Computed values

crystal, symmetry, system, method, remark, result, expt.
NbW₂MoSe₈, Pmm2, +2% axial strain in the [001] direction, DFT-PBE, "doubtful: the average over energy may be far from the value at the Fermi level itself, and can even change the other way", D(E) averaged from about 0.4 eV below to about 0.4 eV above EF 0.268 states/eV per atom, -
SbFeCTe, Pmn21, -, revPBE, doubtful: it includes the strain energy of another functional's geometry, ΔHf 0.86 eV atom⁻¹, -
Sn₄S₅Se₃, Cm, -, PET-OMat-S (machine-learned potential), -, bulk elastic modulus 35 GPa, -
In₂NP, Pmc2₁, +2% axial strain in the [100] direction, r²SCAN+rVV10, -, lowest optical phonon frequency at Γ (imaginary shown as negative) 60.43 cm^-1, -
Ba₃CdF₈, Pm, -, SevenNet-l3i5 (machine-learned potential), without LO-TO splitting, highest optical phonon frequency at Γ 343 cm^-1, -
CuS, P42/mmc, +1.6% uniaxial strain along [100], WC, -, calculated band-gap energy 0.00 eV, -
MnAsS, Pnma, -, DFT-PBE, not the ground state, ρ 4.279 g/cm³; mean distance to the closest neighbouring atom 2.396 Å; cell parameter a 9.683 Å; b-axis lattice constant 3.759 Å; cell parameter along the c axis 6.905 Å; ⟨d⟩ from the Mn site to its 4 NNs 2.398 Å, -
SiGe, Imm2, +0.8% axial strain in the [100] direction, PET-MAD-S 1.6 (machine-learned potential), -, volume per atom 21.5 A^3/atom, -
HfPtSe4, P-3m1, -, PBE+D3(BJ), -, D(E) averaged from about 0.4 eV below to about 0.4 eV above EF 0.153 states/eV per atom, -
Pt, Fm-3m, -, DFT-PBE, -, volume per atom 15.6 A^3/atom, volume = 15.08 Å³/atom (diffraction)
Mo₂SSe₃, -, "2D form, -1% in-plane uniaxial strain perpendicular to the shortest lattice vector", DFT-PBE, -, strain energy Es 1.063 meV/atom; uniaxial stress (tension positive) -1.091 N/m, -
Ba₂NbSnO₆, P4/mmm, 5 GPa, DFT-PBE, -, volume strain εV -4.344 %, -
WC-type molybdenum phosphide, -, -, DFT-r2SCAN, without LO-TO splitting, highest optical phonon frequency at Γ 409 cm^-1, "highest zone-centre phonon = 409 cm⁻¹ (single crystal, Raman at room temperature)"
InGaSe₂Te, R3m, -, PBE+D3(BJ), -, DOS at EF 0.299 states/eV per atom, -
TiTaRu₂, P4/mmm, strained +4.5% in shear between [100] and [001], DFT-PBEsol, -, mean distance to the closest neighbouring atom 2.620 Å; minimum first-shell distance around Ru 2.603 Å; maximum first-shell Ru–neighbour separation r_max 3.265 Å, -
Mn₆AlIn, Pm3̄, -, DFT-PBE, -, ρ 7.847 g/cm³; mean distance to the closest neighbouring atom 2.255 Å; cell parameter a 4.638 Å; ⟨d⟩ from the Mn site to its 14 NNs 2.697 Å, -
LiCuS, F-43m, -, r²SCAN+D3(BJ), -, bulk elastic modulus 78 GPa, -
beta-germanium nitride, P6₃/m, "biaxial ε∥ = -3.6%, (0001) plane", DFT-PBEsol, -, volume per atom 11.7 A^3/atom, -
delta′-niobium nitride, P6₃/mmc, -, DFT-r2SCAN, -, D(E) averaged from about 0.2 eV below to about 0.2 eV above EF 0.301 states/eV per atom; average Fermi velocity 4.226 10⁵ m/s, -
MnCoFe₆, Pmm2, -, MACE-MPA-0 (machine-learned potential), -, isotropic shear modulus μ (Hill approximation) 62.45 GPa; Young's modulus (Voigt–Reuss–Hill average) 149.2 GPa, -
RuCoNiSi6, P3m1, +2.25% shear strain between [11-20] and [0001], optB88-vdW, -, D(E) averaged from about 0.2 eV below to about 0.2 eV above EF 0.362 states/eV per atom, -
MoS₂ (molybdenum disulfide), -, "2D form, in-plane uniaxial ε = +1.5%, ⊥ shortest lattice translation, other dimensions kept constant", non-SCC DFTB+LJ (tight binding), -, lowest optical phonon frequency at Γ (imaginary shown as negative) 479.0 cm^-1, -
Pb₃Ti₂SnO₉, P4/mmm, -, revPBE, -, volume per atom 13.3 A^3/atom, -
NaInGeS₄, P6₃, 2 GPa, DFT-PBE, -, cell parameter a 6.298 Å; cell parameter along the c axis 11.45 Å; ρ 2.861 g/cm³; mean distance to the closest neighbouring atom 2.369 Å; minimum first-shell distance around S 2.179 Å; maximum first-shell S–neighbour separation r_max 2.445 Å, -